First-principles data

DFT-r2SCAN predicts that CaMg6Zn6 [P6/mmm, hexagonal] has a V/N of 18.6 Å³/atom. DFT-r2SCAN gives Y2Mn2Ga2B [C2/m, monoclinic] a V/N of 16.6 Å³/atom. r2SCAN+D3(BJ)-ATM gives ScSH [P-6m2, hexagonal] a V/N of 12.3 Å³/atom. r2SCAN+rVV10 predicts that Ni10Al2SeS3 [Amm2, orthorhombic] has a V/N of 13.6 Å³/atom. PBEsol+D3(BJ) gives Cs2CaCl2I2 [I4/mmm] a V/N of 37.0 Å³/atom. r2SCAN+D3(BJ) predicts that Eu3Bi2S4F4 [I4/mmm, tetragonal] has a V/N of 20.2 Å³/atom. DFT-PBEsol gives MoWCoNi4Cu [I4mm, tetragonal] a V/N of 11.7 Å³/atom. DFT-PBEsol gives TiPdAu2 [Pmmn, orthorhombic] a V/N of 15.9 Å³/atom. MACE-MPA-0 (machine-learned potential) predicts that La2AuGe [P4/mmm] has a V/N of 26.9 Å³/atom. DFT-PBEsol predicts that sodium metatantalate (NaTaO3) [R3c, rhombohedral] has a V/N of 11.9 Å³/atom. Experiment gives NaTaO3 (Pnma) a volume of 12.54 Å³/atom (diffraction). DFT-r2SCAN predicts that La3Bi2Se [P-3m1, trigonal] has a V/N of 34.0 Å³/atom. PET-OMat-S+D3(BJ) (machine-learned potential) gives HfZrTiS3Se3 [R3, rhombohedral] a V/N of 21.9 Å³/atom. SevenNet-l3i5 (machine-learned potential) predicts that Y2Mn3NiSi4 [P-4m2] has a V/N of 15.6 Å³/atom. DFT-PBEsol gives Cs3VO2S2 [Imm2, orthorhombic] a V/N of 31.9 Å³/atom. DFT-r2SCAN gives LiCaInF6 [P3] a V/N of 10.9 Å³/atom. DFT-PBEsol predicts that CoRhNi4Si6 [I4/mmm] has a V/N of 11.2 Å³/atom. DFT-HSE06 predicts that BaPbCl4 [P4/mmm, tetragonal] has a V/N of 30.8 Å³/atom. DFT-r2SCAN gives Ni3W [Pm-3m, cubic] a V/N of 11.8 Å³/atom. PET-OMat-S (machine-learned potential) gives Zr4TiC4N [Imm2, orthorhombic] a V/N of 12.4 Å³/atom. r2SCAN-L predicts that Ba2SH2 [P-3m1, trigonal] has a V/N of 25.5 Å³/atom. PET-OMat-S (machine-learned potential) gives Sr2RuNiSi2 [P-4m2, tetragonal] a V/N of 24.2 Å³/atom. SevenNet-l3i5+D3(BJ) (machine-learned potential) gives WMo2S6 [Cm] a V/N of 17.3 Å³/atom. PET-OMAD-S (machine-learned potential) predicts that Y4SeS2 [R-3m] has a V/N of 23.1 Å³/atom. PET-OMat-S (machine-learned potential) gives Fe3Ni2Pd3 [Cmmm, orthorhombic] a V/N of 13.0 Å³/atom.